URuSb2 (space group No. 129) by PBEsol (remark: without LO-TO splitting) -> top optical phonon 207 cm-1
Li2PbSnO4 (space group No. 187) by MACE-MPA-0 (machine-learned potential) -> shear modulus (Hill average) 18.46 GPa, Young's modulus (Hill average) 51.18 GPa, elastic constant C11 97.18 GPa, elastic constant C12 90.74 GPa, elastic constant C13 30.13 GPa, elastic constant C33 178.8 GPa
AgSbS2 (space group Pma2) by rev-vdW-DF2 -> theoretical band gap 0.00 eV; vs measured: AgSbS2 (phase not stated): band gap 1.73 eV
Zn8S6TeSe (space group No. 6) by PET-OMAD-S (machine-learned potential) -> lowest optical phonon at the zone centre (negative if imaginary) 41.04 cm⁻¹
Cd2SnSe3S (space group No. 8) by HSE06 -> lattice constant a 8.681 Å, lattice constant b 8.579 Å, lattice constant c 7.005 Å, density 4.911 g/cm³, mean distance to the nearest neighbour 2.506 Å, β of the conventional cell 127.4 °
Cs4AuH3 (space group Fmmm), Fmmm order by HSE06 -> theoretical band gap 2.58 eV
CaFeNiSi2 (space group No. 22) by OFR2 (remark: doubtful: it includes the strain energy of another functional's geometry) -> energy relative to the I-4m2 order -2.177 meV/atom
LiHf2Cl6 (space group No. 162), at p = 1 GPa by HISS -> density of states within about 0.2 eV of the Fermi level 0.531 states/eV per atom
TiV3In2Ge2 (space group P3m1) by r2SCAN+rVV10 -> energy of formation 0.06 eV/atom
Ba2InSnP (space group No. 11) by MS0 (remark: doubtful: it includes the strain energy of another functional's geometry) -> energy of formation -0.85 eV/atom
LiAlSiGeO6 (space group P2), +1% biaxial strain in the (010) plane by TASK -> hole mass (harmonic mean over directions) 2.588 m_e
Cu2MoO4 (space group C2/c) by r2SCAN -> density 4.876 g/cm³, mean distance to the nearest neighbour 1.796 Å, lattice constant a 8.075 Å, lattice constant b 10.03 Å, lattice constant c 5.671 Å, β of the conventional cell 121.6 °
In2Al3As3Sb2 (space group No. 44), +1.5% biaxial strain parallel to (001), zero out-of-plane strain by r2SCAN -> theoretical band gap 0.67 eV
Al3B3N3SbP2 (space group No. 157), +0.75% biaxial strain parallel to (0001) by r2SCAN -> volume 12.5 Å³/atom
Rh2CoGe (space group No. 139), lattice parameters set to Rh2CoSn values by PBEsol+DMFT -> largest lasting moment of a d shell in the paramagnet 1.847 μB, largest instantaneous moment of a d shell 2.000 μB
KBiTi2O6 (space group No. 146) by HSE06 -> theoretical smallest direct gap 4.174 eV, median energy of the optical transitions 7.625 eV; vs measured: K0.5Bi0.5TiO3 (alloy, P4mm): optical gap 3.01 eV (ceramic, direct, UV-visible)
CH7N7O4 (space group Pc), -0.75% biaxial strain in the (001) plane by B3LYP -> theoretical band gap 4.04 eV
C40 TiSi2 (space group P6222), +1.5% uniaxial strain along [1-100] by PET-OMat-S (machine-learned potential) -> volume 14.3 Å³/atom; vs measured: unstrained TiSi2 (Fddd): volume 14.14 Å³/atom (diffraction)
BrI (space group Cmcm), -3% biaxial strain in the (001) plane, other dimensions held by HSE06+D3 -> mean electron mass 0.67 m_e
ZnHgSSe (space group No. 156) by PBEsol (remark: without LO-TO splitting) -> top optical phonon 296 cm-1
C4H2N10O7 (space group No. 7), at p = 6 GPa by rVV10 -> hole mass (harmonic mean over directions) 2.780 m_e
BaEr2CoO5 (space group Immm) by PBEsol -> density 8.629 g/cm³, mean distance to the nearest neighbour 2.178 Å, lattice constant a 3.624 Å, lattice constant b 5.715 Å, lattice constant c 11.35 Å, mean distance from the Co site to its 2 nearest neighbours 1.812 Å; vs measured: a = 3.734, b = 5.77, c = 11.421 Å (single crystal, single-crystal X-ray diffraction, on the paper's own axes)
CsPbSb (space group No. 186) by PBEsol+D3(BJ) -> volume 39.4 Å³/atom
Ag3CoCu6Al2 (space group No. 8) by r2SCAN -> mean distance from the Ag site to its first shell of neighbours 2.797 Å
L10 NiPt (space group P4/mmm), -1.2% biaxial strain in the (100) plane by r2SCAN -> density of states within about 0.2 eV of the Fermi level 0.975 states/eV per atom, mean Fermi velocity 4.192 10⁵ m/s, spin polarisation near the Fermi level -61.66 %, largest spin moment on one atom 0.934 μB, energy relative to the unstrained cell 4.390 meV/atom, mean in-plane stress, positive in tension -4.538 GPa; vs measured: unstrained Ni0.5Pt0.5 (alloy, Fm-3m): ordered moment 0.28 μB (for Ni, magnetic diffuse neutron scattering)
ZnPbHg6Te8 (space group No. 6) by PET-OMAD-S (machine-learned potential) -> lowest optical phonon at the zone centre (negative if imaginary) 10.68 cm⁻¹
Ti6GaN (space group No. 148) by r2SCAN -> lattice constant a 7.791 Å, lattice constant c 6.955 Å, density 5.054 g/cm³, mean distance to the nearest neighbour 2.156 Å
Cr2Ni2AgAu3 (space group No. 69) by HSE06 (remark: doubtful) -> shear modulus (Hill average) 35.49 GPa, Young's modulus (Hill average) 96.40 GPa, Poisson's ratio (Hill average) 0.358, longitudinal speed of sound in a polycrystal 3.666 km/s, transverse speed of sound in a polycrystal 1.724 km/s, elastic Debye temperature 229.3 K
Ta2WFe (space group P4/mmm), spins alternating (100) planes by PBEsol -> density 16.36 g/cm³, mean distance to the nearest neighbour 2.691 Å
alpha-cristobalite GeO2 (space group P41212), +2.4% biaxial strain in the (100) plane by HSE06 -> volume 16.3 Å³/atom; vs measured: unstrained GeO2 (P42/mnm): volume 9.22 Å³/atom (diffraction)
CsKS (space group No. 62) by SCAN -> theoretical smallest direct gap 3.022 eV
anatase TiO2 (space group I41/amd) by optB88-vdW -> volume 11.6 Å³/atom; vs measured: volume 11.17 Å³/atom (diffraction)